Within DFT-PBE, AgScF4 (R-3m, No. 166) (remark: without LO-TO splitting) is found to have a top zone-centre optical mode of 442 1/cm.

PtCu3 (Pm-3m) (on the lattice of PtNi3) was studied in DFT-PBEsol, where its N(E) within ~0.2 eV of E_F equals 0.448 states/eV per atom.

Al2WHfN4 (P3m1) was studied in DFT-PBEsol, where its V/N equals 10 Å^3/atom.

GaAl4P3As2 (Imm2) (+2% biaxial strain in the (001) plane) was studied in PBE0@PBE, where its calculated electronic band gap equals 2.6 eV.

Within GFN1-xTB (tight binding), GeSi5 (C2/m, No. 12) (uniaxial strain ∥ [001]: -1.5%, transverse dimensions constant) is found to have an E_strained − E_unstrained of 2.697 meV per atom and a stress along the uniaxial loading direction (positive for tension) of -2.619 GPa.

Within DFT-PBEsol, Rb2Au2Zr2PN3 (Fmm2, No. 42) is found to have a lattice parameter a of 7.064 Å, a cell length b of 8.630 Å, a unit cell dimension c of 16.37 Å, a density of 5.460 g/cm^3 and a mean NN distance of 2.223 Å.

Within DFT-PBEsol, beta-Mg2P2O7 (under biaxial strain of +1.6% in the (001) plane) is found to have a V/N of 11 Å^3/atom. Measurements on unstrained Mg2P2O7 (C2/m) find a volume of 10.69 Å³/atom (diffraction).

Within WC, an isolated sheet of ZrSnS4 is found to have a calculated electronic band gap of 0.2 eV.

ordered Mg0.5Zn0.5O (R-3m, No. 166) (under uniaxial strain of -3% in the [0001] direction) was studied in PET-OMAD-S (machine-learned potential), where its V/N equals 9 Å^3/atom.

Within DFT-PBEsol, RuNi2Cd (Fm-3m, No. 225) is found to have a N(E) within ~0.2 eV of E_F of 1.370 states/eV per atom, a mean carrier speed at the Fermi energy of 1.562 10⁵ m/s, a spin polarization around the Fermi energy of -56.64 % and a largest local magnetic moment (spin contribution) of 1.162 μB.

HfCo3Si4 (Pm, No. 6) was studied in DFT (LDA), where its average distance from the Co site to its 7 nearest neighbors equals 2.385 Å.

Within DFT-r2SCAN, BaY2Zr (P-6m2) (+1% uniaxial strain along [1-100]) (remark: doubtful) is found to have a mean carrier speed at the Fermi energy of 2.680 10⁵ m/s.

Within SevenNet-l3i5 (machine-learned potential), BaMg4Si3 (P4/mmm, No. 123) is found to have a ΔH_f of -0.3 eV per atom.

BaK2S2 (P-3m1) (-0.5% uniaxial strain along [11-20]) was studied in B3PW91, where its calculated electronic band gap equals 4.3 eV.

MnFeNi6 (P4/mmm, No. 123) was studied in DFT-r2SCAN, where its magnetization M equals 1.3 μB per atom.

SrMg3 (P63/mmc, No. 194) ((0001) biaxial strain, ε_∥ = +2.25%, ε_⊥ = 0) was studied in DFT-PBE, where its N(E) within ~0.2 eV of E_F equals 0.708 states/eV per atom and its average in-plane stress (σ_xx + σ_yy)/2 (tensile > 0) equals 1.000 GPa.

Ruddlesden-Popper Sr2TiO4 (I4/mmm) was studied in DFT-r2SCAN, where its V/N equals 14 Å^3/atom. As measured, it has a volume of 13.58 Å³/atom (diffraction).

K4MoCO6 (C2, No. 5) was studied in B3LYP, where its magnetization M equals 0.2 μB per atom.

CaYSbS (P4/mmm) was studied in rev-vdW-DF2 (remark: without LO-TO splitting), where its top zone-centre optical mode equals 267 1/cm.

HfSn3O8 (I-42m) was studied in DFT-PBEsol, where its density equals 8.110 g/cm^3, its mean NN distance equals 2.024 Å, its lattice parameter a equals 5.044 Å, its unit cell dimension c equals 10.66 Å and its average distance from the Sn site to its 4 nearest neighbors equals 2.026 Å.

Within DFT-PBEsol, Pt3PdGeSi3 (Pm) is found to have a V/N of 15 Å^3/atom.

Within DFT (LDA), ZnSe (P63mc, No. 186) (lattice parameters set to ZnS values) (remark: without LO-TO splitting) is found to have a top zone-centre optical mode of 298 1/cm. When unstrained ZnSe (zinc blende, F-43m) is measured, the highest zone-centre phonon is 205 cm⁻¹ (powder, 300 K, Raman scattering).

Within DFT-PBE, Pb3ZrTi2O9 (P4mm, No. 99) (under uniaxial strain of +1.6% in the [001] direction) is found to have a lattice parameter a of 3.903 Å, a unit cell dimension c of 14.36 Å, a density of 7.229 g/cm^3, a mean NN distance of 2.032 Å, a shortest center-to-vertex distance in the Pb coordination polyhedron of 2.491 Å and a longest Pb–neighbour distance in the first coordination sphere of 2.511 Å.

Within DFT (LDA), Li2PbIn (Fm-3m, No. 225) (remark: doubtful) is found to have a N(E) within ~0.2 eV of E_F of 0.406 states/eV per atom and a mean carrier speed at the Fermi energy of 10.26 10⁵ m/s.